{"compound": "hexagonal Pd2Ge", "space_group": "P-62m", "method": "PBE", "average volume per atom [Å^3/atom]": 15.4}
{"compound": "VAgCs2S4", "space_group": "#70", "method": "PBE", "average volume per atom [Å^3/atom]": 32.7, "experiment": "volume 30.87 Å³/atom (diffraction)"}